At the r2SCAN+U level, Na3MnCl6 (space group P21/c) shows a theoretical min. direct gap of 0.80 eV.
As measured, CaSnN2 (R-3m) has a band gap of 2.3 eV (UV-vis diffuse reflectance). According to r2SCAN, the calcium tin nitride CaSnN2 (space group I-42d) has a theoretical min. direct gap of 1.71 eV and a theoretical E_gap with SO coupling of 1.71 eV.
As measured, MoSe0.5S1.5 (alloy, P63/mmc) has an optical gap of 1.79 eV (1 layer, photoluminescence). According to HSE06, ordered MoSe0.5S1.5 (space group P-6m2) has a theoretical min. direct gap of 1.26 eV and a theoretical E_gap with SO coupling of 1.22 eV.
According to HSE06, the cesium thallium nickel fluoride CsTlNiF6 (space group Imma) has a theoretical min. direct gap of 3.14 eV and a theoretical E_gap with SO coupling of 3.09 eV.
According to r2SCAN, Ba3Gd(BO3)3 (space group R-3) has a theoretical min. direct gap of 4.57 eV.
At the r2SCAN+rVV10 level, Tl4TeCl2 (space group I-42d) shows a theoretical min. direct gap of 1.48 eV and a theoretical E_gap with SO coupling of 0.99 eV.
According to HSE06, trirutile V2WO6 has a theoretical min. direct gap of 2.26 eV and a theoretical E_gap with SO coupling of 2.18 eV.
At the r2SCAN+U+rVV10 level, the potassium calcium manganese bromide KCaMnBr5 (space group C2/c) shows a theoretical min. direct gap of 4.54 eV.
At the HSE06 level, Cs2MnSiSe4 (space group Fddd) shows a theoretical min. direct gap of 3.27 eV.
According to HSE06, the rubidium gallium aluminum sulfide Rb2GaAlS4 (space group Fddd) has a theoretical min. direct gap of 4.14 eV and a theoretical E_gap with SO coupling of 4.14 eV.
According to HSE06, the strontium iron platinum oxide Sr2FePtO6 (space group P2_1/c) has a theoretical min. direct gap of 0.68 eV.
At the HSE06 level, C15H17F2NO (space group P-1) shows a theoretical min. direct gap of 4.81 eV and a theoretical E_gap with SO coupling of 4.62 eV.
When Lu3Ga5O12 (Ia-3d) is measured, the optical gap is 5.53 eV (295 K, absorption onset). According to HSE06, Lu3Ga5O12 garnet has a theoretical min. direct gap of 5.21 eV and a theoretical E_gap with SO coupling of 5.16 eV.
As measured, AgSbS2 (miargyrite, monoclinic, Cc) has a band gap of 1.72 eV (powder, diffuse reflectance spectroscopy). According to HSE06, AgSbS2 (space group Pnma) has a theoretical min. direct gap of 1.98 eV, a theoretical E_gap with SO coupling of 1.92 eV and a theoretical minimum direct band gap with spin-orbit coupling of 1.95 eV.
At the HSE06 level, Ag2VO3F (space group P2_1/c) shows a theoretical min. direct gap of 2.94 eV and a theoretical E_gap with SO coupling of 2.91 eV.
According to HSE06, C7H9NO4S (space group P-1) has a theoretical min. direct gap of 4.74 eV and a theoretical E_gap with SO coupling of 4.68 eV.